Experiment gives GaP (F-43m) a hole mass of 0.6 m_e (weighted average). We ran DFT (PBE) on zinc-blende GaP in F-43m and found that its hole mass (harmonic mean over directions) is 0.213 m_e.

We ran DFT (PBEsol) on tetragonal AlBP₂ in P4̄m2, no. 115 (ε_biax = -1.5% in the (110) plane) and found that its bulk modulus is 124 GPa.

When NaNGeO in R3m is calculated with DFT-LDA (remark: without LO-TO splitting), the top optical phonon is 1014 cm⁻¹.

We ran PET-OMAD-S (machine-learned potential) on tetragonal AlAgTe₂ in I4̄2d, no. 122 and found that its shear modulus (Hill average) is 16.35 GPa, its Young's modulus (Hill average) is 43.99 GPa, its elastic constant C11 is 62.77 GPa, its elastic constant C12 is 40.74 GPa, its elastic constant C13 is 40.57 GPa and its elastic constant C33 is 58.29 GPa.

In the lab, Si (diamond cubic, Fd-3m) at ambient pressure shows a density of 2329 kg/m³ (298 K). In the lab, Si (face-centred cubic, Fd-3m) at ambient pressure shows a = 5.43 Å. We ran DFT (PBEsol) on Si (pressurized to 2 GPa) and found that its lattice constant a is 5.395 Å, its density is 2.375 g/cm³, its mean distance to the nearest neighbour is 2.336 Å, its shortest distance from Si to its first shell of neighbours is 2.336 Å, its longest distance from Si to its first shell of neighbours is 2.336 Å and its change in volume is -2.017 %.

When α-Zr in P6₃/mmc, no. 194 is calculated with DFT (PBE), the density of states within about 0.2 eV of the Fermi level is 1.009 states/eV per atom, the mean Fermi velocity is 3.361 10⁵ m/s, the Drude plasma energy (mean over directions) is 4.148 eV, the Drude plasma energy (in the basal plane) is 3.975 eV, the Drude plasma energy (along c) is 4.473 eV and the resistivity times mean free path, ρλ (mean over directions) is 12.70 10⁻¹⁶ Ω m².

We ran DFT (PBEsol) on trigonal AlWN₂ in P3m1, no. 156 and found that its energy of formation is -0.70 eV per atom.

As measured, BN (hexagonal layered, P63/mmc) has a smallest direct gap of 6.36 eV (film, 300 K, photocurrent excitation spectroscopy). When cubic BN in F4̄3m, no. 216 (+2% (111) biaxial strain, out-of-plane dimension fixed) is calculated with DFT (PBEsol), the calculated smallest direct gap is 8.394 eV.